DFT results

Crystal, Space group, System, experimental value, Functional, Result
CaSrZr2O6, "Amm2, #38", -, -, PBE, volumetric mass density 4.668 g/cm3; average nearest-neighbor distance 2.117 Å; unit-cell parameter a 8.257 Å; unit cell dimension b 5.830 Å; cell length c 6.002 Å; mean distance between the calcium site and the 12 closest atoms 2.937 Å
PbAl2ZrO6, "P4/mmm, #123", -, -, HSE06@PBE, calculated band gap 3.3 eV
Mn2AsBr, "P3m1, #156", under 4 GPa pressure, -, rVV10, density of states at the Fermi energy 0.656 states/eV per atom; Fermi velocity averaged over the Fermi surface 1.825 10⁵ m/s; maximum site-projected spin moment 3.062 μB
Ta2W3C2N3, "P3m1, #156", "(0001) biaxial strain, ε = -0.5%", -, PBEsol, unit-cell parameter a 2.893 Å; cell length c 14.25 Å; volumetric mass density 15.74 g/cm3; average nearest-neighbor distance 2.182 Å; minimum distance from N to its nearest neighbors 2.169 Å; maximum first-shell N–neighbour separation r_max 2.244 Å
MgCNi3, Pm-3m, -, -, RPBE, ΔE_f -0.2 eV per atom
FeBO3, "R-3c, #167", cell parameters taken from ScBO3, -, PBEsol, magnetic moment 1.0 μB per atom
MnBi, "P6_3/mmc, #194", "(11-20) biaxial strain, ε = -2.25%", "MnBi (P63/mmc): net moment 2.05 μB/atom (at 5 K, by magnetometry, on a single crystal)", AM05, magnetic moment 1.7 μB per atom
NaCl-type SrSe, -, -, -, GLLB-SC, m_e* 0.42 mₑ
wurtzite CdS, -, -, volume 25.12 Å³/atom (diffraction), PBE+D3, average volume per atom 25 A^3/atom
Sr2MoWO8, "I-4, #82", cell parameters taken from Ba2MoWO8, -, HSE06@PBE, calculated smallest valence-to-conduction band gap at the same k-point 5.779 eV
pyrite CoS2, -, -, "band gap 0 eV (a metal, no gap)", LAK, calculated band gap 0.0 eV
Ag5CuIn2, "Pmm2, #25", -, -, PBE, maximum first-shell Ag–neighbour separation r_max 3.039 Å